DFT results

C1 Ga2 S1 (I-42d)
functional: HSE06
calculated minimum direct energy gap: 2.53 eV

Bi4Te2S (R-3m)
functional: r2SCAN+D4
ρ_calc: 8.06 g/cc
energy relative to competing phases: 7 meV/atom
density of states at the Fermi level: 0.02 per eV per atom
experiment: density 8.39 g/cm³ (joséite-B, calculated from measured cell, X-ray cell)

Co2 Ga9 Sc3 (Immm)
functional: r2SCAN
cell volume per atom: 15.7 Å3/atom

manganochromite (MnCr2O4)
functional: r2SCAN+U+rVV10
bulk modulus B: 192 GPa
experiment: bulk modulus 212 GPa (powder, 300 K, synchrotron XRD in helium-loaded diamond-anvil cell)

Cd2 Ge1 P4 Sn1 (I-4)
functional: r2SCAN
formation energy: -0.17 eV/atom

Ge1 Sc2 Te4 (C2/m)
functional: r2SCAN
energy of the next band above the CBM at the same k-point, relative to the CBM: 0.55 eV
smallest energy separation to the next band among states near the valence band maximum: 0.19 eV
mh* along the lightest direction: 0.34 mₑ
largest principal effective mass of holes: 1.03 mₑ
splitting between the spin-up and spin-down valence band maxima: 0.00 eV
vertical energy spacing from the valence band edge to the next band below: 0.38 eV

Cu1 Ge1 Li1 (P-6m2), (0001)-oriented surface
functional: r2SCAN
workfunction: 3.23 eV

LaYPd4 (Cmcm)
functional: r2SCAN
cell volume per atom: 20.3 Å3/atom

Al1 Cu2 Ga1 Se4 (I-4)
functional: r2SCAN+rVV10
lattice contribution to the thermal conductivity along a at 300 K (Boltzmann transport, r2SCAN functional): 7.58 W/(m·K)
lattice thermal conductivity along the b axis at 300 K (BTE, r2SCAN): 7.58 W/(m·K)
c-axis κ_lat at 300 K from first-principles Boltzmann transport (r²SCAN): 7.30 W/(m·K)
phonon MFP at 50% of cumulative κL at 300 K from the Boltzmann transport equation with r2SCAN: 255.8 nm
isotropic average of the lattice thermal conductivity tensor at 300 K without isotopic disorder (phonon Boltzmann equation, r2SCAN meta-GGA): 7.55 W/(m·K)
relative weight of four-phonon processes in the scattering of heat-conducting phonons at 300 K (r2SCAN Boltzmann transport): 15.0 %

MgGeO3 (P21/c)
functional: r2SCAN
G: 64 GPa
Young's modulus: 164 GPa

Ca1 O5 Te2 (P21/c)
functional: r2SCAN
bulk modulus B: 32 GPa

As3 Ca2 Pd4 (I-4m2)
functional: r2SCAN with the coupling to phonons
linear specific heat coefficient γel (r2SCAN, incl. any SOC correction): 11.67 mJ/(mol K²)

Ba3CdNb2O9 (P-3m1)
functional: r2SCAN, of the electrons alone, at long wavelengths
Δn: 0.033
index of refraction (n): 2.149

In1 N2 Y1 (Pnma), wavelength: 248, thickness: 2000, diameter: 80, bias: 5, gap: HSE06, bands: semilocal, permittivity: 12.3
functional: HSE06, with r2SCAN's spin-orbit correction
remark: with an input set by hand
calculated photodiode Eg: 1.73 eV

Co1 Fe7 (Im-3m)
functional: r2SCAN, at 300 K with vibrations
phonon-corrected volume V at 300 K from the r2SCAN meta-GGA: 11.68 Å3/atom

Hg4 S5 Zn1 (R3m)
functional: r2SCAN
formation energy: -0.34 eV/atom

Zr2Ni2Pd (Immm)
functional: r2SCAN
ρ_calc: 8.39 g/cc
energy relative to competing phases: 73 meV/atom
cohesive energy (E_coh): 5.45 eV/atom
density of states at the Fermi level: 0.84 per eV per atom

Ag2 Cd1 In1 (Pmm2)
functional: r2SCAN, from the optical spectrum
plasma frequency of the Drude term: 7.88 eV

stannite CuZn2GaSe4, temperature: 300, grain: 20, mass of: Se, mass: 127.6
functional: Boltzmann equation in the hybrid HSE06, with Se's mass set to 127.6
off-diagonal share of the phonon thermal conductivity at 300 K in an HSE06 BTE calculation with the mass of one atomic species changed: 1.44 %
Γ_4ph/Γ_total of heat-carrying modes (300 K, BTE, HSE06, modified mass for one element): 15.2 %
phonon mean free path at 50% cumulative lattice thermal conductivity at 300 K (BTE, HSE06, one element's mass changed): 152.0 nm
κ_lat(300 K) along the a axis from the BTE with HSE06 force constants and mass substitution on one element: 9.68 W/(m·K)
HSE06 phonon thermal conductivity in the b direction at 300 K from Boltzmann transport theory with one element's mass artificially altered: 9.68 W/(m·K)
lattice thermal conductivity along the c axis at 300 K (BTE, HSE06) with the atomic mass of one element altered: 10.89 W/(m·K)

Li3 S4 Sb1 (Pmn21)
functional: an optimally tuned hybrid (PBE-based, with a spin-orbit correction)
calculated Eg,dir − Eg,fund (OT hybrid functional): 0.07 eV

Ge1 O3 Sn1 (R-3)
functional: G0W0 from r2SCAN, before the exciton
calculated fundamental gap from G0W0 without electron–hole interaction: 3.63 eV

Ga1 O3 V1 (P63/mmc)
functional: r2SCAN+U
ρ_calc: 5.40 g/cc
energy relative to competing phases: 63 meV/atom

Fe3 Li5 O10 Sb2 (P1)
functional: r2SCAN+U
cell volume per atom: 10.3 Å3/atom

MgSiO3 (P-1)
functional: r2SCAN
magnetization M: 0.00 μB per atom